Experimentally, In2 S5 Zn2 (R3m) has c = 46.27 Å (hexagonal, polytype III_a).
Q: What does HSE06 give for In2 S5 Zn2 [R3m]?
A: The lattice parameter c is 45.742 Å.

In experiments on V3Ge (Pm-3n), the C44 is 69.8 GPa (at room temperature, by ultrasonic pulses, on a single crystal).
Q: What does r²SCAN+D4 give for A15 V3Ge [Pm-3n]?
A: The stiffness matrix element C33 is 299 GPa, the stiffness matrix element C44 is 62.7 GPa and the stiffness matrix element C66 is 62.7 GPa.